DFT results

Boltzmann equation in r2SCAN+rVV10, with Au's mass set to 91.2 gives Au1 S1 Zr3 (Cmcm, no. 63) (temperature: 300, mass of: Au, mass: 91.2) a mean relative phonon linewidth at 300 K (BTE, r2SCAN, one element's mass changed) of 1.71 %, a relative coherence contribution to the lattice thermal conductivity at 300 K (BTE, r2SCAN, one element's mass changed) of 5.64 %, a four-phonon contribution to the total scattering rate of heat-carrying phonons at 300 K with one element's mass modified (BTE, r2SCAN) of 5.9 % and a phonon mean free path at 50% cumulative lattice thermal conductivity at 300 K (BTE, r2SCAN, one element's mass changed) of 14.8 nm.

r2SCANh gives Sn(PO4)(OH) (P-1) a calculated smallest direct band-gap energy E$_{g}$,dir of 5.16 eV, a bandgap calculated with spin–orbit coupling (SOC) of 5.16 eV, a ρ$_{calc}$ of 4.16 g/cc and a ΔE vs. competing phases of 10 meV/atom.

r2SCAN+rVV10 gives ordered Ga$_{0.2}$Al$_{0.8}$Sb (R3m, no. 160) a bulk modulus K of 57 GPa.

r2SCAN meta-GGA gives Cu4 Si4 Th3 (Immm, no. 71) a magnetization M of 0.00 μ_B/atom.

r2SCAN+U predicts that lammerite (Cu3(AsO4)2) (P21/c) has a volume per atom of 11.4 Å³ per atom. Experiment gives it a volume of 11.37 Å³/atom (diffraction).

r2SCAN+rVV10 predicts that ordered Bi$_{2}$Te$_{1.5}$S$_{1.5}$ (R3m, no. 160) has a Λ at κ$_{cum}$/κ$_{L}$ = 0.5 (r2SCAN phonon BTE, 300 K) of 41.5 nm, a directionally averaged lattice thermal conductivity κ$_{l}$ at 300 K for a monoisotopic composition (Peierls–Boltzmann equation, r2SCAN) of 1.63 W/m·K and a proportion of heat-carrying phonon scattering due to four-phonon interactions in an r2SCAN BTE calculation at 300 K of 9.4 %.

r2SCAN, from the Fermi surface predicts that O7 Sb3 Sr1 (Pnma, no. 62) has an average plasma frequency of 0.40 eV.

r2SCAN meta-GGA gives Sr2Ga2GeO7 (P21) a volume per atom of 14.6 Å³ per atom.

r2SCAN meta-GGA predicts that the As2 Ca1 Cd2(10$\bar{1}$1) surface (P$\bar{3}$m1, no. 164) has an ionization potential (IP) of 4.12 eV.

r2SCAN meta-GGA gives the Re1 Ti1 W2(010) surface (Immm, no. 71) a surface energy σ of 3.29 J/m².

r2SCANh predicts that Al1 As1 S1 Zn1 (R3m, no. 160) has a formation energy per atom of -0.84 eV/atom.

DFT (PBEsol) gives AgSCN (R3m) (carriers: holes, per-atom: 0.1) a superconducting T$_{c}$ at 0.1 holes/atom of 0.0 K, a superconducting T$_{c}$ from an anisotropic calculation at a hole concentration of 0.1 per atom of 0.0 K, an electron-phonon coupling strength at a hole concentration of 0.1 per atom of 0.31 and a logarithmically averaged phonon frequency ω$_{ln}$ for hole doping of 0.1 per atom of 9.1 meV.

DD-r2SCANH with spin-orbit coupling predicts that O7 Sc2 Zr2 (Fd$\bar{3}$m, no. 227) has a smallest vertical gap relative to the band gap E$_{g}$, both from DD-r2SCANH of 0.04 eV.

r2SCAN meta-GGA predicts that the B1 Co2(001) surface (I4/mcm, no. 140) has a vacuum work function of 5.15 eV.

r2SCAN+rVV10 predicts that Ba1 O2 Tl2 (R$\bar{3}$m, no. 166) has a magnetization M of 0.00 μ_B/atom.

r2SCAN+rVV10 gives Mg3ZnSe4 (P-43m) a ρ$_{calc}$ of 3.75 g/cc, a ΔE vs. competing phases of 31 meV/atom and an E$_{coh}$ of 3.52 eV/atom.

r2SCAN meta-GGA gives Hf4 Mo1 N4 (I4/m, no. 87) a red-green coordinate a* minus yellow-blue coordinate b* of -5.8.

DD-r2SCANH with spin-orbit coupling predicts that chalcopyrite CuInTe$_{2}$ has a smallest vertical gap relative to the band gap E$_{g}$, both from DD-r2SCANH of 0.00 eV.

Boltzmann transport with scattering in proportion to the density of states (r2SCAN's bands fitted to HSE06's, with spin-orbit coupling) predicts that Ba1 In2 Sb4 (Pnma, no. 62) (temperature: 600, bands: hse06, doping: 19) has a thermopower at n = 10¹⁹ cm⁻³ and T = 600 K with a scattering rate proportional to the density of states of -248 μV/K and a S (p = 10¹⁹ cm⁻³, T = 600 K, 1/τ ∝ DOS) of 171 μV/K.

HSE06 hybrid DFT predicts that AgZn2GaS4 (Pmn21) (temperature: 300) has a lattice part of the thermal conductivity parallel to c at 300 K (Boltzmann transport theory, HSE06 hybrid DFT) of 5.42 W/m·K.

r2SCAN+rVV10, with independent particles gives P1 Rh1 Sr1 (Pnma, no. 62) an imaginary refractive index k of the film at 365 nm of 1.42 and a 365 nm refractive index (RI) of the film of 2.01.

r2SCAN meta-GGA gives the Cs1 Te4(10$\bar{2}$) surface (P2$_{1}$/c, no. 14) a surface energy σ of 0.13 J/m².

r2SCAN+rVV10 gives TeSeBr (P-1) (remark: without scattering by electrons) a r2SCAN phonon thermal conductivity in the a direction at 300 K from Boltzmann transport theory of 2.26 W/m·K, a BTE-calculated b-direction phonon thermal conductivity κ$_{ph}$ at 300 K in r2SCAN of 0.48 W/m·K, a κ$_{ph}$ ∥ c (300 K, BTE, r2SCAN) of 0.45 W/m·K, a directionally averaged lattice thermal conductivity κ$_{l}$ at 300 K for a monoisotopic composition (Peierls–Boltzmann equation, r2SCAN) of 0.99 W/m·K and a maximum directional lattice thermal conductivity at 300 K from the Boltzmann transport equation with r2SCAN of 2.26 W/m·K.

HSE06 hybrid DFT predicts that O8 P2 Sr1 Ti1 (C2/c, no. 15) has a calculated smallest direct band-gap energy E$_{g}$,dir of 4.64 eV, a bandgap calculated with spin–orbit coupling (SOC) of 4.61 eV, a ρ$_{calc}$ of 3.43 g/cc and a ΔE vs. competing phases of -9 meV/atom. As measured, it has a density of 3.492 g/cm³ (single crystal, 298 K, X-ray density, single-crystal X-ray diffraction). As measured, O8 P2 Sr1 Ti1 (phase not stated) has an optical gap of 3.6 eV (UV absorption edge, UV-Vis absorption).